Simulation summary

Crystal, Space group, Case, Functional, Remark, Result, lab value
CGeSi₈, R3m, -, PET-MAD-S 1.6 (machine-learned potential), without LO-TO splitting, highest-frequency Γ mode without LO–TO splitting 756 cm^-1, -
Sc₂SSe₂, R-3m, -, r2SCAN+D3(BJ), without LO-TO splitting, highest-frequency Γ mode without LO–TO splitting 317 cm^-1, -
Fr₄K₂I₅Br, C2/m, -, r²SCAN, doubtful, harmonic mean of the directional hole effective masses 1.516 m0, -
LuScCS, R3m, -, GGA-PBEsol, -, volume 15.7 Å^3/atom, -
InS (indium monosulfide), R-3m, "(0001) biaxial strain, ε = -1%", PET-OMAD-S+D3(BJ) (machine-learned potential), without LO-TO splitting, highest-frequency Γ mode without LO–TO splitting 313 cm^-1, "unstrained InS (Pnnm): highest zone-centre phonon 317.6 cm⁻¹ (single crystal, 300 K, Raman scattering)"
MnCo₂Al, Fm-3m, "(001) biaxial strain, ε = -0.8%", r2SCAN+SOC, -, DOS near EF (about ±0.2 eV) 0.550 states/eV per atom; largest local spin magnetic moment μ_spin 2.930 μB; maximum absolute m_orb over all atomic sites 0.012 μB, -
Cs₄Bi₃SbN₄, Cm, -, r²SCAN, -, formation energy -0.32 eV per atom, -
SrNiLiGa, R3m, -, MACE-MPA-0 (machine-learned potential), without LO-TO splitting, highest-frequency Γ mode without LO–TO splitting 388 cm^-1, -